DFT results

Task: estimate the PET-OMat-S (machine-learned potential) result for Zr2Ti2Hf3Si5 in C2.
Answer: volume 17.7 Å³ per atom

Q: What does SevenNet-0 (machine-learned potential) give for Fe5Co3 in Cmmm (ε_biax = +0.75% in the (001) plane) (remark: doubtful: it relaxed to a cell whose proportions differ from the given one's by over 8%)?
A: The volume is 11.4 Å³ per atom.

Q: What does RPBE give for KLaTi2O6 in Amm2?
A: The volume is 12.8 Å³ per atom.

Measurements on Cu3SbS4 (I-42m) find a volume of 19.55 Å³/atom (diffraction).
Q: What does r2SCAN meta-GGA give for famatinite Cu3SbS4 in I-42m?
A: The volume is 19.4 Å³ per atom.

Q: What does DFT (PBE) give for Fe4Co3Ni in P4/mmm (+1.5% axial strain in the [110] direction)?
A: The volume is 11.5 Å³ per atom.

Task: estimate the r2SCAN meta-GGA result for GaB2AsSb2 in Imm2.
Answer: volume 19.6 Å³ per atom

When unstrained TiO2 (P42/mnm) is measured, the volume is 10.41 Å³/atom (diffraction).
Task: estimate the GFN1-xTB (tight binding) result for rutile titanium dioxide in P4_2/mnm (ε_biax = +1.5% in the (110) plane).
Answer: volume 9.5 Å³ per atom

Q: What does DFT (PBE) give for CoAg in P-6m2?
A: The volume is 14.6 Å³ per atom.

Q: What does MACE-MPA-0 (machine-learned potential) give for NiCoSi4 in R-3m?
A: The volume is 13.1 Å³ per atom.

Task: estimate the PET-OMAD-S (machine-learned potential) result for Zr3CN2 in C2/m (C2/m order with 44% unlike pairs).
Answer: volume 12.1 Å³ per atom

Q: What does DFT-LDA give for Fe3CoPtNi in P3m1?
A: The volume is 11.3 Å³ per atom.

Q: What does DFT (PBEsol) give for LiLaSn2O6 in I-42m?
A: The volume is 12.6 Å³ per atom.

Task: estimate the MACE-MPA-0 (machine-learned potential) result for γ-titanium aluminide in P4/mmm.
Answer: volume 16.1 Å³ per atom

Q: What does DFT (PBEsol) give for In2AuCl3 in P-3m1?
A: The volume is 26.2 Å³ per atom.

Experimentally, LaAlO3 (Pm-3m) has a volume of 11.11 Å³/atom (diffraction).
Task: estimate the DFT-LDA result for cubic LaAlO3 in Pm-3m.
Answer: volume 10.5 Å³ per atom

Task: estimate the MACE-MPA-0 (machine-learned potential) result for Ba3Fe2O5Se in P4/mmm.
Answer: volume 17.7 Å³ per atom

Q: What does PET-OMat-S (machine-learned potential) give for Ti7Nb2 in P-6m2 (+0.8% axial strain in the [0001] direction)?
A: The volume is 17.6 Å³ per atom.

Experimentally, unstrained Na3AgS2 (Ibam) has a volume of 23.06 Å³/atom (diffraction).
Task: estimate the SevenNet-l3i5 (machine-learned potential) result for Na3AgS2 in Ibam (ε_biax = +0.5% in the (001) plane).
Answer: volume 23.9 Å³ per atom

Q: What does DFT (PBEsol) give for AgCuPdSn in Pm (+1.2% biaxial strain in the (100) plane)?
A: The volume is 16.0 Å³ per atom.

Task: estimate the DFT-LDA result for Rb2InGaSe4 in I-42m.
Answer: volume 27.4 Å³ per atom

Task: estimate the DFT (PBEsol) result for TaNb4N5 in P-6m2 (-1% axial strain in the [11-20] direction).
Answer: volume 10.6 Å³ per atom

Task: estimate the PET-MAD-S 1.6 (machine-learned potential) result for Chevrel-phase LiMo6Se8 in R-3 (ε_biax = -4.5% in the (0001) plane).
Answer: volume 19.8 Å³ per atom

Task: estimate the WC result for In3GaTe2Se2 in F222 (-2% axial strain in the [001] direction).
Answer: volume 28.1 Å³ per atom

Task: estimate the GFN1-xTB (tight binding) result for SiSn in P3m1.
Answer: volume 27.3 Å³ per atom

Experimentally, LaS (Fm-3m) has a volume of 24.24 Å³/atom (diffraction).
Q: What does DFT (PBE) give for rock-salt lanthanum monosulfide in Fm-3m?
A: The volume is 25.4 Å³ per atom.

Task: estimate the rigid-ion Morse (force field) result for ZrTi3O8 in Cm (+2.4% biaxial strain in the (100) plane).
Answer: volume 13.2 Å³ per atom

Task: estimate the r2SCAN meta-GGA result for zinc-blende GaSb in F-43m.
Answer: volume 28.9 Å³ per atom

Q: What does PBE+U give for Ba5Nb4MnO15 in R-3m?
A: The volume is 14.4 Å³ per atom.

Task: estimate the PBE+D3(BJ) result for W4S5Se3 in P3m1.
Answer: volume 18.3 Å³ per atom

Task: estimate the DFT (PBE) result for Sr2HfRuO6 in P4/mcc (ε_biax = +1.2% in the (001) plane).
Answer: volume 13.4 Å³ per atom

In the lab, Au (Fm-3m) at ambient pressure shows a volume of 16.88 Å³/atom (293 K, diffraction).
Task: estimate the DFT (PBEsol) result for face-centered cubic gold (12 GPa).
Answer: volume 16.1 Å³ per atom

Task: estimate the DFT (PBEsol) result for SnGeSeTe in R3m (ε_biax = +3% in the (0001) plane).
Answer: volume 27.0 Å³ per atom